DFT (PBEsol) run on Na2InAsI6 (R3) (remark: without LO-TO splitting) finished: highest zone-center phonon frequency = 156 cm-1
DFT (PBEsol) run on YHfZr2N (P4/mmm) (remark: without LO-TO splitting) finished: highest zone-center phonon frequency = 470 cm-1
hybrid DFT (HSE06) run on Rb3NaAuICl2 (Pm), sheared by +0.75% between the [100] and [010] axes (remark: without LO-TO splitting) finished: highest zone-center phonon frequency = 141 cm-1
SevenNet-0 (machine-learned potential) run on HfNH (F-43m) (remark: without LO-TO splitting) finished: highest zone-center phonon frequency = 1008 cm-1
DFT (PBEsol) run on wurtzite GaSb (P63mc) (remark: without LO-TO splitting) finished: highest zone-center phonon frequency = 221 cm-1; vs measured: GaSb (zinc blende, F-43m): highest zone-centre phonon = 225.6 cm⁻¹ (Raman scattering)
MACE-MPA-0 (machine-learned potential) run on Be3Cu5S6Se2 (P3m1) (remark: without LO-TO splitting) finished: highest zone-center phonon frequency = 539 cm-1
MACE-MPA-0 (machine-learned potential) run on Tl2VF6 (Fm-3m) (remark: without LO-TO splitting) finished: highest zone-center phonon frequency = 578 cm-1
DFT (r2SCAN) run on KSbTe2 (R3m) (remark: without LO-TO splitting) finished: highest zone-center phonon frequency = 157 cm-1
PET-OMat-S (machine-learned potential) run on W4Al3 (I4/mmm) (remark: without LO-TO splitting) finished: highest zone-center phonon frequency = 366 cm-1
PET-OMat-S (machine-learned potential) run on MgNi2In (P4/mmm) (remark: without LO-TO splitting) finished: highest zone-center phonon frequency = 290 cm-1
hybrid DFT (HSE06) run on CsRb2P (Fm-3m), lattice fixed to that of CsRb2As (remark: without LO-TO splitting) finished: highest zone-center phonon frequency = 90 cm-1
hybrid DFT (HSE06) run on HfAuAl (P63/mmc), on the lattice of NbAuAl (remark: without LO-TO splitting) finished: highest zone-center phonon frequency = 347 cm-1
DFT (PBEsol) run on Ti2TaVC2 (Cm) (remark: without LO-TO splitting) finished: highest zone-center phonon frequency = 722 cm-1
r2SCAN+D3(BJ) run on ordered KNa0.5Li0.5S0.5Se0.5 (Pmm2), +1% biaxial strain parallel to (100), zero out-of-plane strain (remark: without LO-TO splitting) finished: highest zone-center phonon frequency = 305 cm-1
DFT (PBEsol) run on InAl2GaBAs5 (Cm), biaxially strained by +3% in the (001) plane (remark: without LO-TO splitting) finished: highest zone-center phonon frequency = 576 cm-1
MACE-MPA-0 (machine-learned potential) run on Ru2Ga3 (I4/mmm), [100] axis strained uniaxially by +1.5% (remark: without LO-TO splitting) finished: highest zone-center phonon frequency = 212 cm-1